First-principles data

Pb3Si11 (space group I-4m2, No. 119)
functional: SOGGA
density of states within about 0.4 eV of the Fermi level: 0.141 states/eV per atom

Hf3VC2Si2 (space group P3m1, No. 156)
functional: PET-OMat-S (machine-learned potential)
bulk modulus: 165 GPa

Zn5SnSi (space group P4/mmm, No. 123), in the Pd5SnSi lattice
functional: HISS
density of states within about 0.2 eV of the Fermi level: 0.241 states/eV per atom

Sr3CoO6 (space group C2/m)
functional: r²SCAN+rVV10
energy of formation: -2.2 eV per atom

Li3F2Cl (space group P-3m1)
functional: PET-MAD-S 1.6 (machine-learned potential)
energy of formation: -2.7 eV per atom

In2AlP3 (space group Cm, No. 8)
functional: hybrid DFT (HSE06)
energy of formation: -0.1 eV per atom

MgSO4 (space group Pmn2_1, No. 31)
functional: DFT (LDA)
volume: 10 Å³ per atom
measured: MgSO4 (Pnma): volume = 11.39 Å³/atom (300 K, diffraction)

GaBP2 (space group P3m1, No. 156), +3% equibiaxial strain in (0001)
functional: hybrid DFT (HSE06)
theoretical band gap: 1.0 eV

SrAuSb (space group Amm2, No. 38)
functional: DFT (LDA)
volume: 27 Å³ per atom
measured: SrAuSb (P63/mmc): volume = 27.40 Å³/atom (diffraction)

InGaAlAs3 (space group Cc, No. 9)
functional: DFT-PBEsol
lowest optical phonon at the zone centre (negative if imaginary): 49.98 cm⁻¹

BaZnSi3 (space group I-4m2, No. 119)
functional: r²SCAN-L
density of states within about 0.2 eV of the Fermi level: 0.347 states/eV per atom

Ti2InC (space group P63/mmc), +3.6% biaxial strain in the (10-10) plane
functional: hybrid DFT (HSE06)
theoretical band gap: 0.0 eV
measured: unstrained Ti2InC (P63/mmc): band gap = 0 eV (a metal, no gap)

BaIrF6 (space group R-3m, No. 166)
functional: DFT-PBEsol
density of states within about 0.2 eV of the Fermi level: 0.930 states/eV per atom
spin polarisation near the Fermi level: -97.99 %
shear modulus (Hill average): 19.10 GPa
Young's modulus (Hill average): 51.39 GPa
elastic constant C11: 80.24 GPa
elastic constant C12: 42.88 GPa

ZnHfN2 (space group R-3m, No. 166)
functional: DFT (r2SCAN)
volume: 14 Å³ per atom

Cs2CaCd2S4 (space group C2/m, No. 12), -1.2% uniaxial deformation along [100]
functional: HISS+SOC
theoretical smallest direct gap: 3.456 eV

tetradymite-type Bi2Te2Se (space group R-3m), +1.5% uniaxial strain along [1-100]
functional: DFT (LDA)
energy relative to the unstrained cell: 1.260 meV/atom
uniaxial stress, positive in tension: 0.870 GPa

Ag3BiS4 (space group I-42m, No. 121)
functional: SevenNet-0 (machine-learned potential)
remark: doubtful: it relaxed to a cell whose proportions differ from the given one's by over 8%
lowest optical phonon at the zone centre (negative if imaginary): 25.87 cm⁻¹

chalcopyrite AgInS2
functional: DFT-PBEsol
bulk modulus: 63 GPa
measured: bulk modulus = 54.1 GPa (chalcopyrite)

wurtzite InP
functional: DFT-PBEsol
longitudinal speed of sound in a polycrystal: 4.785 km/s
transverse speed of sound in a polycrystal: 2.588 km/s
elastic Debye temperature: 292.6 K
measured: InP (F-43m): longitudinal speed of sound = 5.13 km/s, transverse speed of sound = 3.08 km/s; InP (sphalerite, F-43m): Debye temperature = 412 K (140 K, calorimetric, from heat capacity at the stated temperature)

Ge2Si (space group P3m1, No. 156), -1.5% equibiaxial strain in (0001)
functional: DFT-PBEsol
volume: 21 Å³ per atom

BaCoCuP2 (space group I-4m2, No. 119)
functional: DFT (r2SCAN)
density of states within about 0.2 eV of the Fermi level: 0.734 states/eV per atom

TaVAsP (space group Imm2)
functional: DFT-PBEsol
density of states within about 0.2 eV of the Fermi level: 0.208 states/eV per atom
mean Fermi velocity: 2.743 10⁵ m/s
shear modulus (Hill average): 108.9 GPa
Young's modulus (Hill average): 274.5 GPa
Poisson's ratio (Hill average): 0.260
longitudinal speed of sound in a polycrystal: 5.989 km/s

InAl3PAs3 (space group Pmm2, No. 25), -3% [010] uniaxial strain, lateral dimensions fixed
functional: DFT-PBEsol
remark: without LO-TO splitting
top optical phonon: 426 cm⁻¹

AuAsS (space group Cm, No. 8)
functional: rVV10
bulk modulus: 42 GPa

SrLa2S2F4 (space group I4/mmm, No. 139)
functional: evGW0@PBEsol
theoretical band gap: 3.8 eV

Y2BiO2 (space group I4/mmm, No. 139), +3% uniaxial deformation along [100]
functional: DFT-PBEsol
volume: 20 Å³ per atom

VSnO2 (space group R-3m, No. 166)
functional: hybrid DFT (HSE06)
remark: without LO-TO splitting
top optical phonon: 599 cm⁻¹

Li2Tl2STe3 (space group C2, No. 5), (001) biaxial strain, ε∥ = +1%, ε⊥ = 0
functional: MACE-MPA-0 (machine-learned potential)
energy relative to the unstrained cell: 1.131 meV/atom
mean in-plane stress, positive in tension: 0.561 GPa

MgP2 (space group Pna21)
functional: MACE-MPA-0 (machine-learned potential)
lowest optical phonon at the zone centre (negative if imaginary): 58.09 cm⁻¹

AlB2N3 (space group Imm2, No. 44)
functional: DFT (r2SCAN)
remark: without LO-TO splitting
top optical phonon: 956 cm⁻¹

Na2LiO3 (space group Cm, No. 8)
functional: MACE-MPA-0 (machine-learned potential)
volume: 13 Å³ per atom

Ba2In2O5 (space group P4/mmm, No. 123)
functional: AM05
energy of formation: -2.1 eV per atom